Calculated properties

| crystal | symmetry | case | method | remark | highest Γ-point phonon frequency [cm-1] | experiment |
|---|---|---|---|---|---|---|
| Y2ScInN4 | Cm | +2% biaxial strain in the (001) plane, other dimensions held | PBEsol | without LO-TO splitting | 562 | - |
| RbAu3Se2 | P-3m1 | +3.6% biaxial strain in the (0001) plane | PBEsol | without LO-TO splitting | 243 | - |
| IrNi3Si8 | P4/mmm | - | SevenNet-l3i5 (machine-learned potential) | doubtful: it relaxed to a cell whose proportions differ from the given one's by over 8%; without LO-TO splitting | 348 | - |
| Nb2WMoO8 | Cmm2 | - | PET-OMat-S (machine-learned potential) | doubtful: it relaxed to a cell whose proportions differ from the given one's by over 8%; without LO-TO splitting | 759 | - |
| hexagonal-diamond Ge | - | - | LAK | without LO-TO splitting | 292 | highest zone-centre phonon = 299 cm⁻¹ (4-layer polytype, powder, Raman) |
| ZrSiC2 | R3m | - | PBE | without LO-TO splitting | 752 | - |
| w-BN | P6_3mc | (10-10)-plane biaxial strain: -2% | PBE | without LO-TO splitting | 1138 | unstrained BN (hexagonal, AA' stacking, P63/mmc): highest zone-centre phonon = 1366 cm⁻¹ (Raman spectroscopy) |
| ZnHg5S6 | Pm | - | Stillinger-Weber (force field) | without LO-TO splitting | 418 | - |
| HfNF | F-43m | - | PET-MAD-S 1.6+D3(BJ) (machine-learned potential) | without LO-TO splitting | 571 | - |
| Cd6SnSe7 | I4/mmm | - | PET-OMat-S (machine-learned potential) | without LO-TO splitting | 146 | - |
| TaSi5C6 | P3m1 | - | PET-OMat-S (machine-learned potential) | without LO-TO splitting | 869 | - |
| L10 NiCu | - | (001)-plane biaxial strain: -2.4% | r2SCAN | without LO-TO splitting | 289 | - |